Calculated properties

Calculations on ZnAl3C3 (R3m) with PET-OMat-S (machine-learned potential) yield an isotropic shear modulus μ (Hill approximation) of 72.87 GPa, a Young's modulus (Voigt–Reuss–Hill average) of 187.7 GPa, an elastic constant C11 of 265.6 GPa, an elastic constant C12 of 127.0 GPa, an elastic constant C13 of 76.32 GPa and an elastic constant C33 of 244.4 GPa.

Calculations on Au4Al5Ga3 intermetallic (P-43m, #215) with SevenNet-l3i5 (machine-learned potential) yield an isotropic shear modulus μ (Hill approximation) of 12.18 GPa, a Young's modulus (Voigt–Reuss–Hill average) of 34.91 GPa, a maximum zone-centre vibrational frequency of the computational cell of 221.0 cm-1, an energy relative to the composition-weighted average of AuGa2 and AuAl2 in their Fm-3m forms of 0.978 meV atom⁻¹, a VRH Poisson's ratio of 0.433 and an aggregate compressional wave velocity VP of 3.543 km/s.

With PET-MAD-S 1.6 (machine-learned potential), we obtain for TiMoN (titanium molybdenum nitride) (I-4m2, #119) an isotropic shear modulus μ (Hill approximation) of 112.6 GPa, a Young's modulus (Voigt–Reuss–Hill average) of 291.6 GPa, an elastic constant C11 of 484.6 GPa, an elastic constant C12 of 138.5 GPa, an elastic constant C13 of 178.8 GPa and an elastic constant C33 of 255.8 GPa.

Calculations on BiSbTe3 (P2/m, #10) with PET-OMAD-S+D3(BJ) (machine-learned potential) yield an isotropic shear modulus μ (Hill approximation) of 19.58 GPa and a Young's modulus (Voigt–Reuss–Hill average) of 51.25 GPa.

With SevenNet-l3i5 (machine-learned potential), we obtain for K3RbTa4O12 (C2) an isotropic shear modulus μ (Hill approximation) of 27.49 GPa, a Young's modulus (Voigt–Reuss–Hill average) of 72.72 GPa, a maximum zone-centre vibrational frequency of the computational cell of 850.8 cm-1, an energy relative to the composition-weighted average of RbTaO3 and KTaO3 in their C2/m forms of -0.163 meV atom⁻¹, a VRH Poisson's ratio of 0.323 and an aggregate compressional wave velocity VP of 4.330 km/s.

Calculations on zinc blende CdSe with PET-MAD-S 1.6 (machine-learned potential) yield an isotropic shear modulus μ (Hill approximation) of 15.19 GPa, a Young's modulus (Voigt–Reuss–Hill average) of 41.22 GPa, an elastic constant C11 of 59.84 GPa, an elastic constant C12 of 42.04 GPa, an elastic constant C44 of 21.74 GPa and a VRH Poisson's ratio of 0.357. As measured, CdSe (F-43m) has a Young's modulus of 53 GPa (film, on GaSb (211)B substrate, nanoindentation). As measured, CdSe (P63mc) has a shear modulus of 15.3 GPa and a Poisson's ratio of 0.37.

Calculations on cubic TiSrO3 with PBEsol yield an isotropic shear modulus μ (Hill approximation) of 117.9 GPa, a Young's modulus (Voigt–Reuss–Hill average) of 291.9 GPa, an elastic constant C11 of 350.5 GPa, an elastic constant C12 of 103.9 GPa and an elastic constant C44 of 114.3 GPa. In the lab, it shows a shear modulus of 116.8 GPa, a Young's modulus of 267 GPa, a C11 of 315 GPa (cubic perovskite, single crystal, 300 K, resonant ultrasound spectroscopy), a C12 of 102.5 GPa (cubic, single crystal) and a C44 of 124 GPa (single crystal).

Calculations on zinc blende SiGe with GFN1-xTB (tight binding) yield an isotropic shear modulus μ (Hill approximation) of 38.97 GPa, a Young's modulus (Voigt–Reuss–Hill average) of 99.91 GPa, an elastic constant C11 of 114.2 GPa, an elastic constant C12 of 57.41 GPa, an elastic constant C44 of 48.16 GPa and a VRH Poisson's ratio of 0.282.